DFT results

Compound; Space group; System; Method; Volume [Å³/atom]; expt.
CaAg₃Nb₁₁O₃₀; R3, no. 146; -; r²SCAN; 12.4; -
Si₆O₁₁S₂; C2, no. 5; -; r²SCAN; 16.1; -
RbSc3Ta2W2O16; C2/m; -; HSE; 16.0; -
K₃AgTe; R3c, no. 161; -; r2SCAN+rVV10; 49.0; -
Fe₂SnSe₅; P-1, no. 2; no spin; r2SCAN+rVV10; 19.0; -
Rh2Ti3Cl18; I4122; -; r2SCAN+U; 25.7; -
Rb₁₁Hg(COS)(OCN)₁₁; P1, no. 1; -; r2SCANh; 18.9; -
delafossite LaCuO2; R-3m; -; r²SCAN; 18.1; volume 18.10 Å³/atom (diffraction)
Re₄RuC₃; P-6m2, no. 187; -; r²SCAN; 11.1; -
CaLaAsTe; P4/mmm, no. 123; -; GGA-PBEsol; 29.9; -
KNaSr₂Ti₂Ta₂N₈; P4mm, no. 99; -; r²SCAN; 15.3; -
Ba₂NiPtO₆; P-3, no. 147; -; r2SCAN+U; 14.4; -
TiTa₂Bi; P4/nmm, no. 129; -; r²SCAN; 21.3; -
Cr₂MoO₆; P-42₁m, no. 113; -; r2SCAN+U; 10.2; -
Ba₄Sr₃O₂(O₂)₅; C2/c, no. 15; -; HSE; 16.9; -
BaPt₂O₄; P-1, no. 2; -; r²SCAN; 14.4; -
hexagonal PtSn; -; no spin; r²SCAN; 20.3; PtSn (P63/mmc): volume 19.81 Å³/atom (diffraction)
KSc₃In₂Se₆; Cmcm, no. 63; -; r2SCAN+rVV10; 25.2; -
KB4CN3; P-6m2; -; r²SCAN; 14.2; -
Y₁₂Hf₁₅N₂₈; R-3, no. 148; -; r²SCAN; 12.9; -
Y₄Bi₃As; P4/nmm, no. 129; -; r²SCAN; 29.9; -
Zr₃In₂N₂; R-3m, no. 166; -; r²SCAN; 16.9; -
Sr₈Ti₇O₂₀(O₂)₂; Aea2, no. 41; -; r2SCAN+U; 12.2; -
CaAg₂GeS₄; I-42m, no. 121; -; r²SCAN; 23.8; -
Be₄TeO₇; P6₃mc, no. 186; -; r²SCAN; 9.1; Be4TeO7 (F-43m): volume 9.06 Å³/atom (diffraction)
NdN; Fm-3m, no. 225; no spin; r²SCAN; 17.1; NdN (Fm-3m): volume 17.18 Å³/atom (diffraction)
Ag3Co3PtO8; P2/m; no spin; r2SCAN+U+rVV10; 11.1; -
cubic Co₃O₄; -; -; r²SCAN; 9.3; volume 9.37 Å³/atom (diffraction)
Ta₄Co₃Au₂; I4/mmm, no. 139; -; r²SCAN; 15.3; -
Sc₂Mo₃O₁₂; R-3c, no. 167; -; r²SCAN; 19.1; -
PrEr₃S₆; P2₁/m, no. 11; -; r²SCAN; 23.3; -
CaYZnSbTe2; R-3m; -; r²SCAN; 31.1; -